Calculated properties

PET-OMAD-S (machine-learned potential) gives Hf5As4 (space group I4/m) a formation energy of -0.8 eV per atom.

DFT-PBEsol predicts that Sr$_{4}$Hf$_{3}$RuO$_{12}$ (space group P4/mmm, No. 123) (remark: doubtful) has a formation energy of -3.1 eV per atom.

DFT-HSE06 gives V$_{2}$MoGe$_{2}$ (space group P4/mbm, No. 127) (+1% biaxial strain in the (110) plane) a density of states within about 0.2 eV of the Fermi level of 0.535 states/eV per atom, an energy relative to the unstrained cell of 3.109 meV/atom and a mean in-plane stress, positive in tension of 3.426 GPa.

DFT-r2SCAN gives HfTaV$_{2}$C$_{4}$ (space group C2/m, No. 12) (+3% uniaxial strain along [100]) an energy relative to the unstrained cell of 13.88 meV/atom and a uniaxial stress, positive in tension of 14.49 GPa.

DFT-r2SCAN predicts that Ta$_{3}$NbN$_{4}$ (space group Imm2, No. 44) (-0.5% biaxial strain in the (010) plane) has a lattice constant a of 2.929 Å, a lattice constant b of 11.56 Å, a lattice constant c of 5.074 Å, a density of 13.37 g/cm³, a mean distance to the nearest neighbour of 2.220 Å and a shortest distance from Nb to its first shell of neighbours of 2.231 Å.

MS-PBEl gives Sc5CoGa4 (space group P4/mmm) (-3% biaxial strain in the (001) plane) a net magnetic moment of 0.1 μB per atom.

OFR2 predicts that Zr6CrSb2 (space group P-62m) has a volume of 21 Å³ per atom.

DFT-HSE06 predicts that Sb2InSe4Cl (space group C2/m) has a theoretical smallest direct gap of 1.800 eV.

DFT-PBEsol predicts that MnGaAl$_{3}$ (space group Imma, No. 74) has a net magnetic moment of 0.1 μB per atom.

DFT-r2SCAN gives Nb2V3Mo (space group R-3m) (-3% biaxial strain in the (0001) plane) an energy relative to the unstrained cell of 26.41 meV/atom and a mean in-plane stress, positive in tension of -9.156 GPa.

SCAN0 predicts that BaSiO3 (space group P212121) (+1.2% biaxial strain in the (001) plane) has an onset of strong absorption (10 per μm) of 8.396 eV, a reflectance at 589 nm of 5.668 %, a refractive index at 589 nm of 1.625, an extinction coefficient at 589 nm of 0.000, a refractive index at 193 nm of 1.774 and an extinction coefficient at 193 nm of 0.000. Measurements on unstrained BaSiO3 (P212121) find a refractive index of 1.67.

r2SCAN+D3(BJ) predicts that PS2 (space group C2) has a volume of 23 Å³ per atom.

vdW-DF2 predicts that Pd$_{3}$C (space group P6$_{3}$22, No. 182) has a reflectance at 589 nm of 51.47 %, a refractive index at 589 nm of 2.842, an extinction coefficient at 589 nm of 2.944, a refractive index at 193 nm of 1.357 and an extinction coefficient at 193 nm of 1.560.

HLE17 predicts that SrZrTeO$_{6}$ (space group P312, No. 149) (at 6 GPa) (remark: doubtful) has a hole mass (harmonic mean over directions) of 6.323 m_e.

rev-vdW-DF2 predicts that HfTi$_{3}$S$_{8}$ (space group R-3m, No. 166) has a theoretical band gap of 0.0 eV.

DFT-PBEsol gives IrSn$_{4}$ (space group P3$_{1}$21, No. 152) a volume of 23 Å³ per atom. Experiment gives IrSn4 (I41/acd) a volume of 22.66 Å³/atom (diffraction).

MACE-MPA-0 (machine-learned potential) gives MgCo$_{2}$ (space group Fd-3m, No. 227) a bulk modulus of 128 GPa.

DFT-PBEsol gives beta′-CuZn (+1.5% biaxial strain in the (111) plane) a lowest optical phonon at the zone centre (negative if imaginary) of 194.1 cm⁻¹.

DFT-r2SCAN gives Rb$_{5}$RhTeO$_{2}$ (space group P4/mmm, No. 123) (on the lattice of Rb5RhSeO2) an elastic constant C44 of 8.43 GPa, a largest spin moment on one atom of 1.379 μB, a Poisson's ratio (Hill average) of 0.316, a longitudinal speed of sound in a polycrystal of 3.277 km/s, a transverse speed of sound in a polycrystal of 1.701 km/s and an elastic Debye temperature of 177.8 K.

DFT-PBEsol gives BaMn$_{2}$Ge$_{2}$ (space group I4/mmm, No. 139) (spins alternating (100) planes) a volume of 21 Å³ per atom.

DFT-r2SCAN gives NbV$_{2}$O$_{6}$ (space group P4$_{2}$/mnm, No. 136) a volume of 11 Å³ per atom.

DFT-HSE06 predicts that SnGa$_{4}$S$_{7}$ (space group Pc, No. 7) (+2% biaxial strain in the (001) plane, other dimensions held) has a theoretical smallest direct gap of 3.205 eV. Measurements on unstrained SnGa4S7 (monoclinic, Pc) find a band gap of 3.1 eV.

DFT-r2SCAN gives Ba3Cu4Sb4 (space group C2/m) (at 8 GPa) a longest distance from Sb to its first shell of neighbours of 2.674 Å and a change in volume of -11.21 %.

HSE03 gives WNi$_{4}$Al (space group F-43m, No. 216) (remark: doubtful) a lowest optical phonon at the zone centre (negative if imaginary) of -38.81 cm⁻¹.